At the PET-OMAD-S (machine-learned potential) level, Pb2Cs2Cl3Br3 in P-4m2, no. 115 shows a cell volume per atom of 38.1 A^3/atom.

At the DFT-PBEsol level, Pb3Ge7 in R3m shows a cell volume per atom of 28.0 A^3/atom.

According to BLYP, Ni3Co2Si10 in I4/mmm, no. 139 (P = 6 GPa) has a cell volume per atom of 13.2 A^3/atom.

At the PET-MAD-S 1.6+D3(BJ) (machine-learned potential) level, Bi2Sb2SeTe5 in Cm (+4.5% uniaxial strain along [010]) shows a cell volume per atom of 33.3 A^3/atom.

At the PET-OMAD-S+D3(BJ) (machine-learned potential) level, ordered GaTe0.5Se0.5 in R3m, no. 160 shows a cell volume per atom of 25.3 A^3/atom.

At the DFT-PBE level, YTaO4 in P-4m2 shows a cell volume per atom of 11.6 A^3/atom. As measured, YTaO4 (P2/c) has a volume of 12.25 Å³/atom (diffraction).

At the DFT-PBE level, ordered Sn0.125Si0.375Ge0.5 in P-43m, no. 215 ((001) in-plane biaxial strain of +2%) shows a cell volume per atom of 24.5 A^3/atom.

According to SevenNet-0 (machine-learned potential), PbAu2PSb in Amm2, no. 38 has a cell volume per atom of 26.4 A^3/atom.

According to SevenNet-l3i5+D3(BJ) (machine-learned potential), rhombohedral TiBaO3 has a cell volume per atom of 13.1 A^3/atom. As measured, TiBaO3 (R3m) has a volume of 12.84 Å³/atom (diffraction).

At the MACE-MPA-0 (machine-learned potential) level, WSiC2 in I-42d, no. 122 ((001) in-plane biaxial strain of -1%) shows a cell volume per atom of 11.6 A^3/atom.

At the DFT (LDA) level, SbF4I in P4/nmm, no. 129 shows a cell volume per atom of 17.6 A^3/atom.

At the DFT-r2SCAN level, bcc Ca shows a cell volume per atom of 43.4 A^3/atom. As measured, Ca (Fm-3m) has a volume of 43.93 Å³/atom (298 K, diffraction).